| compound | symmetry | system | method | remark | result | expt. |
|---|---|---|---|---|---|---|
| Pd3Ni3GeSi5 | P4mm | -2.4% uniaxial strain along [110] | HSE12s | - | electronic DOS in a window of about ±0.4 eV centered on the Fermi energy 0.227 states/eV per atom; energy relative to the unstrained structure 6.193 meV atom⁻¹; tension-positive uniaxial stress -6.377 GPa | - |
| Ca₂Ag₈BiSb | P4̄m2, #115 | strained +2.25% in shear between [100] and [001] | r²SCAN | - | electronic DOS in a window of about ±0.4 eV centered on the Fermi energy 0.335 states/eV per atom; energy relative to the unstrained structure 0.957 meV atom⁻¹; shear stress τ 0.627 GPa | - |
| AsS | Cmc2₁, #36 | - | HSE06+D3(BJ) | - | electronic DOS in a window of about ±0.4 eV centered on the Fermi energy 0.308 states/eV per atom | - |
| NiSb₄Te₇ | P3̄m1, #164 | 2 GPa | WC | doubtful: the average over energy may be far from the value at the Fermi level itself, and can even change the other way | electronic DOS in a window of about ±0.4 eV centered on the Fermi energy 0.463 states/eV per atom | - |
| MnPt₁₀ | C2/m, #12 | - | r²SCAN | - | electronic DOS in a window of about ±0.4 eV centered on the Fermi energy 1.075 states/eV per atom; electron spin polarization in an energy window around E_F 8.00 %; largest atomic spin magnetic moment 4.004 μ_B | - |
| Ti₄VGe₃ | I4/mcm, #140 | - | N12 | - | electronic DOS in a window of about ±0.4 eV centered on the Fermi energy 0.945 states/eV per atom | - |
| Nb3VAu2 | C2/m | - | r2SCAN+rVV10 | - | electronic DOS in a window of about ±0.4 eV centered on the Fermi energy 0.674 states/eV per atom; energy relative to the ordered Amm2 structure 1.013 meV atom⁻¹ | - |
| spinel MgTi₂O₄ | - | biaxially strained by -1.2% in the (111) plane | LDA | - | electronic DOS in a window of about ±0.4 eV centered on the Fermi energy 0.572 states/eV per atom | - |
| Ba₆Zn₂HgIn₃ | Immm, #71 | strained +4.5% in shear between [010] and [100] | r²SCAN | - | electronic DOS in a window of about ±0.4 eV centered on the Fermi energy 0.740 states/eV per atom; energy relative to the unstrained structure 4.448 meV atom⁻¹; shear stress τ 0.863 GPa | - |
| V₃Se₄ | P1̄, #2 | uniaxially strained by -1.5% along [001] | GGA-PBEsol | - | electronic DOS in a window of about ±0.4 eV centered on the Fermi energy 0.609 states/eV per atom; largest atomic spin magnetic moment 1.572 μ_B; energy relative to the unstrained structure 1.772 meV atom⁻¹; tension-positive uniaxial stress -2.363 GPa | - |
| TaNbS₄ | P3̄m1, #164 | biaxially strained by -2% in the (0001) plane | HSE06+D3(BJ) | - | electronic DOS in a window of about ±0.4 eV centered on the Fermi energy 0.534 states/eV per atom; energy relative to the unstrained structure 13.62 meV atom⁻¹; mean in-plane stress σ_∥ (positive = tensile) -6.260 GPa | - |
| PbSi₅ | Fmm2, #42 | - | AM05 | - | electronic DOS in a window of about ±0.4 eV centered on the Fermi energy 0.122 states/eV per atom | - |
| tetragonal ZnV₂O₄ | - | biaxially strained by +1% in the (001) plane | SOGGA | - | electronic DOS in a window of about ±0.4 eV centered on the Fermi energy 0.642 states/eV per atom; largest atomic spin magnetic moment 1.530 μ_B | unstrained ZnV2O4 (I41/amd): ordered moment = 0.65 μB (for V, 1.8 K, neutron powder diffraction) |
| ZrMoSn2S8 | C2/m | -2.4% uniaxial strain along [100] | r²SCAN | - | electronic DOS in a window of about ±0.4 eV centered on the Fermi energy 0.424 states/eV per atom; energy relative to the unstrained structure 3.425 meV atom⁻¹; tension-positive uniaxial stress -1.826 GPa | - |
| Fe₃B | I4̄2m, #121 | biaxially strained by -1.5% in the (001) plane | GGA-PBEsol | - | electronic DOS in a window of about ±0.4 eV centered on the Fermi energy 0.970 states/eV per atom; electron spin polarization in an energy window around E_F 3.18 %; largest atomic spin magnetic moment 1.767 μ_B; energy relative to the unstrained structure 6.544 meV atom⁻¹; mean in-plane stress σ_∥ (positive = tensile) -7.473 GPa | - |
| TaMoCN | P3m1, #156 | biaxially strained by +1% in the (0001) plane, cell otherwise fixed | GGA-PBEsol | - | electronic DOS in a window of about ±0.4 eV centered on the Fermi energy 0.413 states/eV per atom; energy relative to the unstrained structure 5.105 meV atom⁻¹; mean in-plane stress σ_∥ (positive = tensile) 7.776 GPa | - |
| VSn2PtS8 | P2/m | - | vdW-DF2 | - | electronic DOS in a window of about ±0.4 eV centered on the Fermi energy 0.308 states/eV per atom; electron spin polarization in an energy window around E_F 57.80 %; largest atomic spin magnetic moment 1.321 μ_B | - |
| Au₂Cu₂O₃ | I4₁/amd, #141 | - | PBEsol+U | doubtful | electronic DOS in a window of about ±0.4 eV centered on the Fermi energy 0.116 states/eV per atom; largest atomic spin magnetic moment 0.650 μ_B | - |
| VSe₂ | P6₃mc, #186 | in the TaSe₂ lattice | HSE06+D3(BJ) | - | electronic DOS in a window of about ±0.4 eV centered on the Fermi energy 0.127 states/eV per atom; electron spin polarization in an energy window around E_F 48.11 %; largest atomic spin magnetic moment 1.388 μ_B | - |
| Ag₂O | Pnma, #62 | - | mTASK | - | electronic DOS in a window of about ±0.4 eV centered on the Fermi energy 0.187 states/eV per atom | - |
| Pt₃PdSe₈ | R3̄m, #166 | in the Pt₃PdS₈ lattice | r2SCAN+D3(BJ) | - | electronic DOS in a window of about ±0.4 eV centered on the Fermi energy 0.254 states/eV per atom | - |
| NbRu₃O₈ | C2/m, #12 | - | AM05 | - | electronic DOS in a window of about ±0.4 eV centered on the Fermi energy 0.722 states/eV per atom | - |
| CeCoAl₄ | Cmcm, #63 | - | PBEsol+SOC | - | electronic DOS in a window of about ±0.4 eV centered on the Fermi energy 1.248 states/eV per atom | - |
| Ir12Co2Ru | I4/m | - | r²SCAN | - | electronic DOS in a window of about ±0.4 eV centered on the Fermi energy 0.918 states/eV per atom; electron spin polarization in an energy window around E_F -4.80 %; largest atomic spin magnetic moment 1.954 μ_B | - |